Calculated properties

Calculations on Na2YAgI2Br4 (P1) with DFT-PBEsol yield an aggregate shear-wave velocity VS of 1.191 km s⁻¹ and a θD from the mean sound velocity of 124.7 K. With DFT-PBEsol, we obtain for Sr2AgMg (Amm2) a density of states within about 0.2 eV of the Fermi energy of 0.723 states/eV per atom, a mean carrier speed at the Fermi energy of 4.201 10⁵ m/s, a G_VRH of 9.22 GPa, a Hill Young's modulus EH of 24.52 GPa, a Poisson's ratio (Voigt–Reuss–Hill average) of 0.330 and a longitudinal wave speed cL in a polycrystal of 3.103 km s⁻¹. With MS1, we obtain for W₂TiS₅Te (#8) (remark: doubtful: it includes the strain energy of another functional's geometry) a ΔEf of -0.76 eV per atom. With SevenNet-l3i5 (machine-learned potential), we obtain for LaCuSnS₃ (#11) (remark: doubtful: it relaxed to a cell whose proportions differ from the given one's by over 8%) a mean atomic volume of 24.5 Å3/atom. With MACE-MPA-0 (machine-learned potential), we obtain for SnGe₇Si₄ (#1) (+1.6% biaxial strain in the (001) plane) a mean atomic volume of 23.7 Å3/atom. Calculations on Ti₃Nb₂Au (#123) with DFT-PBEsol yield a mean atomic volume of 16.6 Å3/atom. Calculations on MnVF₆ (#148) with M06-SX yield a magnetic moment per atom of 0.75 μB/atom. Calculations on magnesium germanium phosphide (#122) with DFT (LDA) yield a calculated VBM–CBM gap of 1.26 eV. In the lab, MgGeP2 (sphalerite, F-43m) shows a band gap of 2.0 eV. Calculations on Ca₃S₂Te (#164) with DFT-r2SCAN yield a mean atomic volume of 26.1 Å3/atom. Calculations on InGa₂Al₃As₆ (#156) (+4.5% biaxial strain in the (0001) plane) with DFT-PBEsol yield a mean atomic volume of 25.3 Å3/atom. Calculations on TaPt₂Ag (#123) (on the lattice of HfPt2Ag) with DFT-r2SCAN yield an average nearest-neighbor distance of 2.786 Å and an avg. NN distance at the Ta site (10 neighbors) of 2.808 Å. Calculations on CaNi₃B (#99) with DFT-HSE06 yield a calculated VBM–CBM gap of 0.00 eV. With DFT-HSE06, we obtain for molybdenum diphosphide (#36) (-1% uniaxial strain along [100]) a mean atomic volume of 14.3 Å3/atom. Calculations on Cu2CdSiS4 (Pmn21) (+1.5% uniaxial strain along [010]) with GLLB-SC yield a calculated VBM–CBM gap of 2.63 eV. Experimentally, unstrained Cu2CdSiS4 (Pmn21) has a band gap of 2.52 eV (powder, UV/Vis/NIR diffuse reflectance). Calculations on Hf₄AgN₂S (#187) with BLYP yield a mean atomic volume of 16.0 Å3/atom. With SevenNet-0+D3(BJ) (machine-learned potential), we obtain for BiTeF (P3m1) (+1.6% uniaxial strain along [11-20]) (remark: doubtful: it relaxed to a cell whose proportions differ from the given one's by over 8%; without LO-TO splitting) a maximum zone-center phonon frequency (no LO-TO splitting) of 171 1/cm. With MN12-SX, we obtain for WC-type NbN (P-6m2) (at 2.5 GPa) a density of states within about 0.2 eV of the Fermi energy of 0.024 states/eV per atom. Calculations on Ca10CuAg (I4/mmm) (+2.4% biaxial strain in the (110) plane) with DFT-PBEsol yield a mean atomic volume of 35.3 Å3/atom. Calculations on In₃Bi₂ (#164) (on the lattice of In3Sb2) with DFT-r2SCAN yield a calculated VBM–CBM gap of 0.00 eV. Calculations on BaSr₂Tl₃S₃Cl₃ (#8) (+2% biaxial strain in the (001) plane) with DFT-PBEsol yield a total (electronic + ionic) dielectric constant of 10.9. Calculations on cadmium hexafluorozirconate (#225) (at 16 GPa) with DFT (LDA) yield a calculated direct band gap of 6.380 eV. With DFT-HSE06, we obtain for wurtzite zinc oxide (#186) (+2.4% biaxial strain in the (10-10) plane, other dimensions held) a min. optical phonon freq. at Γ (imag. as negative) of 102.0 1/cm. Calculations on Hf₂V₃Ag (#166) with DFT-PBEsol (remark: doubtful) yield a phonon-limited basal-plane resistivity at 300 K of 76.14 μΩ-cm, a 300 K lattice-scattering resistivity along c of 97.55 μΩ-cm, a λep of 0.859 and an electron mean free path at 300 K of 1.494 nm. With DFT-HSE06, we obtain for AlScIrPt (F-43m) a calculated VBM–CBM gap of 0.00 eV.